With LDA, we obtain for orthorhombic ZnGeN2 an atomic volume of 11.1 Å³/atom. Measurements on ZnGeN2 (Pna21) find a volume of 11.40 Å³/atom (diffraction). Calculations on cubic CdS in F-43m, no. 216 with r²SCAN yield an atomic volume of 25.5 Å³/atom. In experiments on it, the volume is 24.81 Å³/atom (diffraction).